First-principles data

rhombohedral GaPbTe (R$\bar{3}$m), (0001) biaxial strain, ε$_∥$ = -1.5%, ε$_⊥$ = 0
functional: rev-vdW-DF2
calculated energy gap: 0.00 eV

MoSSe, sheet, +2% biaxial strain in its plane
functional: HSE06@PBE
calculated energy gap: 1.99 eV

beta-Sn$_3$N$_4$, uniaxial strain ∥ [11$\bar{2}$0]: +1.5%, transverse dimensions constant
functional: DFT-PBEsol
calculated energy gap: 0.00 eV
expt.: unstrained Sn3N4 (Fd-3m): band gap = 1.6 eV (powder, soft X-ray absorption and emission spectroscopy)

orthorhombic La$_2$Se$_2$HI (Pmm2)
functional: HSE06@PBE
calculated energy gap: 0.94 eV